DFT results

With HSE06 hybrid DFT, we obtain for Al15Lu17O48 (P-1, No. 2) a theoretical Eg (with SOC) of 7.37 eV.
With r2SCAN meta-GGA, we obtain for SnHgCu2SeS3 (Cm, No. 8) a ΔHf of -0.37 eV/atom.
Calculations on Al5Bi3O12 (Ia-3d, No. 230) with HSE06 hybrid DFT yield a theoretical smallest valence-to-conduction band separation at the same k-point of 4.61 eV.
Calculations on the (0001) surface of Ni11Au6Si (P-3) (slab: large) with RPBE yield a DFT (RPBE) adsorption energy for O* of 2.74 eV, an E_ads of OOH (RPBE) of 4.54 eV and a ΔE(*O) − ΔE(*OOH) (GGA-RPBE) of -1.79 eV.
Calculations on TlSO4F(110) (C2/c, No. 15) (atoms: as cut) with r2SCAN+rVV10 yield an ionization potential (semilocal DFT) of 10.11 eV and an electron affinity χ from a semilocal functional of 7.63 eV.
Calculations on NiVSb (F-43m, No. 216) with r2SCAN meta-GGA yield a ΔHf of -0.22 eV/atom.
With r2SCAN meta-GGA, we obtain for Al9Ir3La2 (Cmcm, No. 63) a lowest E_f (antisite pair) of 1.77 eV.
Calculations on PtZn6O8 (Fm-3m, No. 225) with HSE06 hybrid DFT yield a mean atomic volume of 10.5 Å³/atom.
Calculations on Ta4SrO11 (P6322, No. 182) with r2SCAN meta-GGA yield a mean atomic volume of 13.1 Å³/atom. Experiment gives Ta4SrO11 (P6322) a volume of 13.05 Å³/atom (295 K, diffraction).
Calculations on ZrMnN2 (Pnma, No. 62) with HSE06 hybrid DFT yield a theoretical smallest valence-to-conduction band separation at the same k-point of 2.04 eV, a theoretical Eg (with SOC) of 1.85 eV, a density ρ of 5.41 g/cm3 and a decomposition energy ΔEd (compound minus competing phases) of -45 meV per atom.
With r2SCAN meta-GGA, we obtain for Hf11Au6N6 (Cmcm) a density ρ of 15.37 g/cm3, a decomposition energy ΔEd (compound minus competing phases) of 37 meV per atom, a cohesive energy of 6.45 eV/atom and a DOS at the Fermi level of 0.37 per eV per atom.
Calculations on LiIr3Ge2 (Pnma) with r2SCAN meta-GGA yield a magnetic moment per atom of 0.00 μ_B/atom.